Crystal	Symmetry	Case	observed	Method	Remark	Result
monoclinic Ge₂Si₆TaW₃	#8	-	-	r2SCAN meta-GGA	doubtful: it includes the strain energy of another functional's geometry	formation enthalpy -0.20 eV/atom
trigonal Ca₂Li₂Mg₂O₅	#164	-	-	DFT (PBE)	-	cell volume per atom 10.9 Å^3/atom
tetragonal GeSi₅TiW₂	#107	under biaxial strain of +3% in the (001) plane	-	r²SCAN+rVV10	-	computed band-gap energy 0.00 eV
tetragonal LaNbO₄	#115	-	LaNbO4 (C2/c): volume = 13.85 Å³/atom (diffraction)	r2SCAN meta-GGA	-	cell volume per atom 12.6 Å^3/atom
tetragonal ordered Ge₀.₅Si₂.₅N₄	#82	-	-	HSE06@PBE	-	computed band-gap energy 5.06 eV
trigonal N₃Sc₂Y	#164	uniaxially strained by +2% along [0001]	-	PW91	-	total energy per atom referenced to zero strain 5.412 meV/atom; stress along the uniaxial loading direction (positive for tension) 6.932 GPa
1:2 ordered perovskite Ba₃CaO₉Ta₂	-	-	-	DFT (PBEsol)	-	formation enthalpy -3.14 eV/atom
orthorhombic O₃SrZr	#74	-	O3SrZr (orthorhombic perovskite, Pnma): formation enthalpy = -1768 kJ/mol (powder, 298.15 K, emf third-law analysis combined with binary oxide data)	r2SCAN meta-GGA	doubtful: it includes the strain energy of another functional's geometry	formation enthalpy -3.64 eV/atom
vulcanite CuTe	-	-	-	r²SCAN+D3(BJ)	-	DOS within ~0.2 eV of E_F 0.331 states/eV per atom; ⟨v_F⟩ 7.619 10⁵ m/s
cubic CoFe	#221	at 6 GPa	-	DFT (PBEsol)	doubtful	DOS within ~0.2 eV of E_F 0.699 states/eV per atom; ⟨v_F⟩ 3.462 10⁵ m/s
BN	-	freestanding sheet, ε_biax = +2.4% in plane	-	PW91	without LO-TO splitting	top zone-centre optical mode 1217 cm^-1
tetragonal ordered Zr₀.₅Hf₀.₅O₂	#115	under biaxial strain of -1% in the (001) plane	-	RPBE	-	computed direct band gap 4.415 eV
24R-CSi	#160	applied [0001]–[1-100] shear of +1.2%	-	DFT-LDA	-	mean nearest-neighbor separation 1.876 Å; minimum first-shell distance around Si 1.874 Å; maximum first-shell bond length around silicon 1.886 Å
cubic Cu₂NiSn	#216	-	-	DFT (PBE)	without LO-TO splitting	top zone-centre optical mode 195 cm^-1
VTaSi2	Cmmm	-	-	DFT (PBE)	-	⟨v_F⟩ 5.118 10⁵ m/s
rock-salt GeSe	Fm-3m	-	-	DFT (PBE)	-	G_VRH 45.29 GPa; Hill-averaged Young's modulus 108.1 GPa; elastic constant C11 161.5 GPa; elastic constant C12 7.41 GPa; elastic constant C44 31.26 GPa; polycrystalline Poisson's ratio ν (Hill average) 0.193
orthorhombic ordered Hf₀.₅Zr₀.₅GeO₄	#21	-	-	DFT (PBEsol)	-	cell volume per atom 12.4 Å^3/atom
rhombohedral ordered CdS₀.₂Te₀.₈	#160	uniaxially strained by +1.6% along [11-20], zero transverse strain	-	DFT (PBEsol)	doubtful: the gap is so narrow that the bands may be inverted	directional harmonic mean hole mass ⟨1/m_h*⟩⁻¹ 0.112 m_e
rhombohedral BGa₅N₆	#146	-	-	HSE06 hybrid DFT	-	computed direct band gap 3.694 eV
Fe	Fm-3m	-	Fe (Im-3m): longitudinal speed of sound = 5957 m/s, or 5.957 km/s (293 K, soft iron); Fe (phase not stated): Debye temperature = 467 K (calorimetric, approximate high-temperature limit); Fe (α, Im-3m): transverse speed of sound = 3.24 km/s (298 K); Fe (α, bcc, Im-3m): Poisson's ratio = 0.29	DFT (PBE)	doubtful	elastic constant C44 241.6 GPa; polycrystalline Poisson's ratio ν (Hill average) 0.247; longitudinal wave velocity of the polycrystalline aggregate 7.581 km s⁻¹; isotropic aggregate V_S 4.397 km s⁻¹; Debye temperature (elastic) 666.7 K
monoclinic CoNi₂PdSi₈	#8	at 1.5 GPa	-	DFT (PBEsol)	-	cell volume per atom 13.4 Å^3/atom
tetragonal ordered ZrGe₀.₅Si₀.₅O₄	#82	uniaxially strained by -1.6% along [100]	-	HSE06@PBE	-	computed band-gap energy 6.01 eV
cubic NbV	#221	-	-	SCAN	-	DOS within ~0.2 eV of E_F 1.755 states/eV per atom; ⟨v_F⟩ 4.268 10⁵ m/s
tetragonal AlNaTe₂	#140	-	-	GLLB-SC	-	effective mass of electrons 0.32 m_e